Calculations on CaPd [Pm3̄m] (in the unit cell of CaCd) with GGA-PBEsol yield a K_0 of 17 GPa.
With GGA-PBEsol, we obtain for InI [Cmcm] (at a pressure of 2 GPa) a d_max from I to its first coordination shell of 3.310 Å and a volume strain ε_V of -7.349 %.
Calculations on Sc₂Ge [P6₃/mmc] with vdW-DF-cx yield a N(E) within ~0.2 eV of E_F of 1.333 states/eV per atom.
Calculations on Al2AsP [P-4m2] (2 + 2 superlattice) with PET-OMAD-S (machine-learned potential) yield a volume per atom of 21.6 Å³ per atom.
With HSE06@PBE, we obtain for wurtzite GaN (biaxial ε_∥ = -2.25%, (0001) plane) a calculated band gap E_g of 3.31 eV. In the lab, unstrained GaN (hexagonal, P63mc) shows a band gap of 3.44 eV (298 K).
Calculations on NaCl-type RbH with DFT-LDA yield an effective mass of electrons of 0.43 m0.
With r2SCAN meta-GGA, we obtain for ordered Hf₀.₅Zr₀.₅N [P6̄m2] an electron-phonon resistivity at 300 K of 19.9 μΩ·cm.
With GGA-PBE, we obtain for LiCa₃ [Pm3̄m] (remark: doubtful: the cell and its end members may not have kept one structure) a ΔH_mix from the Fm3̄m end members Ca and Li of 56.59 meV atom⁻¹.
Calculations on B1 InN with PET-OMAD-S (machine-learned potential) yield a volume per atom of 12.6 Å³ per atom. In experiments on InN (P63mc), the volume is 15.39 Å³/atom (diffraction).
Calculations on hcp Re (biaxial ε_∥ = +2.4%, (0001) plane) with r2SCAN meta-GGA (remark: doubtful) yield an average Fermi velocity of 4.543 10⁵ m/s.
Calculations on TiWRuAl [F4̄3m] with GGA-PBE yield a volume per atom of 15.3 Å³ per atom.
With GGA-PBEsol, we obtain for rutile SnO₂ [P4₂/mnm] (biaxial ε_∥ = -1%, (001) plane) an elastic constant C13 of 155.6 GPa, an elastic constant C33 of 408.0 GPa, an elastic constant C44 of 93.69 GPa, a strain energy of 2.451 meV atom⁻¹, an average in-plane stress (tensile positive) of -3.036 GPa and a Poisson's ratio (Voigt–Reuss–Hill average) of 0.311. Experiment gives unstrained SnO2 (P42/mnm) a C13 of 155.5 GPa (single crystal), a C33 of 449 GPa (single crystal, ultrasonic pulse superposition), a C44 of 103.1 GPa (single crystal, 300 K) and a Poisson's ratio of 0.29 (298 K).
Calculations on zinc-blende BP [F-43m] (at 5 GPa) with GFN1-xTB (tight binding) yield a calculated lowest direct bandgap of 3.207 eV. As measured, BP (F-43m) has a smallest direct gap of 4.25 eV (film, photo- and electroreflectance).
Calculations on SrBi2O6 [P-31m] with GGA-PBEsol yield a volume per atom of 16.0 Å³ per atom. Experimentally, SrBi2O6 (P-31m) has a volume of 15.77 Å³/atom (diffraction).
With GGA-PBE, we obtain for Mo2CSi [P-6m2] a volume per atom of 12.6 Å³ per atom.
Calculations on rock-salt PbSe [Fm-3m] (-0.8% biaxial strain in the (001) plane) with GGA-PBEsol yield a lowest optical phonon frequency at Γ (imaginary shown as negative) of 46.90 1/cm, a κ_l,avg (300 K) of 2.490 W m-1 K-1, a lattice thermal conductivity κ_⊥ (normal to c) at 300 K of 2.522 W m-1 K-1, a κ_ph ∥ c at 300 K of 2.424 W m-1 K-1 and a κ_l,avg (300 K, no isotope scattering) of 2.505 W m-1 K-1. As measured, unstrained PbSe (Fm-3m) has a thermal conductivity of 0.017 W/(cm K) (298 K, lattice part) and a thermal conductivity of 2 W/(m K) (300 K).
Calculations on TiN [Fm3̄m] (in the unit cell of TiC) with PET-OMAD-S (machine-learned potential) yield a G_VRH of 135.2 GPa, a VRH-averaged elastic modulus E of 327.3 GPa, an elastic constant C11 of 408.3 GPa, an elastic constant C12 of 78.85 GPa, an elastic constant C44 of 118.4 GPa and a Poisson's ratio (Voigt–Reuss–Hill average) of 0.211. In experiments on unstrained TiN (Fm-3m), the shear modulus is 210 GPa (polycrystal, 298 K) and the Young's modulus is 343 GPa. In experiments on unstrained TiN (cubic, Fm-3m), the C11 is 631 GPa, the C12 is 165 GPa, the C44 is 163 GPa and the Poisson's ratio is 0.19.
Calculations on Y₃ScB₈ [P6/mmm] with GGA-PBEsol yield a calculated density of 4.851 g/cm³, a mean nearest-neighbour distance of 2.113 Å, a unit-cell parameter a of 6.480 Å, a cell length c of 3.747 Å, an average distance from Y to its 12 nearest neighbors of 2.658 Å and an average distance from Sc to its 12 nearest neighbors of 2.618 Å.
Calculations on Pd [Fm-3m] (at 15 GPa) with GGA-PBE yield a N(E) within ~0.2 eV of E_F of 2.087 states/eV per atom, an average Fermi velocity of 2.987 10⁵ m/s, an intraband plasma frequency ω_p (isotropic average) of 7.544 eV and a ρ_0λ averaged over transport directions of 4.088 10⁻¹⁶ Ω m². In experiments on Pd (Fm-3m) at ambient pressure, the plasma energy is 6.5 eV (crystalline, Drude range up to 0.16 eV, damping 0.16 eV, optical).
Calculations on ordered Hf₀.₅Zr₀.₅NbN₂ [P6̄m2] with r2SCAN meta-GGA yield a volume per atom of 11.2 Å³ per atom.
Calculations on AlB2-type ZrB₂ [P6/mmm] (uniaxially strained by +0.8% along [112̄0]) with GGA-PBEsol yield an electron-phonon interaction constant lambda of 0.116 and an electronic mean free path ℓ at 300 K of 50.04 nm.
Calculations on hcp Cd with PET-OMat-S (machine-learned potential) yield a G_VRH of 8.05 GPa, a VRH-averaged elastic modulus E of 22.68 GPa, an elastic constant C11 of 60.49 GPa, an elastic constant C12 of 44.58 GPa, an elastic constant C13 of 33.90 GPa and an elastic constant C33 of 41.89 GPa. When it is measured, the shear modulus is 24.1 GPa, the Young's modulus is 55 GPa (close-packed hexagonal), the C11 is 121.2 GPa (single crystal), the C12 is 39.5 GPa (hexagonal, single crystal, 300 K), the C13 is 39.9 GPa (single crystal, 300 K) and the C33 is 51.3 GPa (hexagonal, single crystal, 293 K, ultrasonic).
With GW (G₀W₀@PBE), we obtain for hexagonal LiO a calculated band gap E_g of 5.31 eV. In experiments on LiO (P63/mmc), the optical gap is 3.0 eV (powder, 295 K, UV/Vis diffuse reflectance).
With PBE+rVV10L, we obtain for TaReMoP₃ [P6̄] a N(E) within ~0.2 eV of E_F of 0.363 states/eV per atom.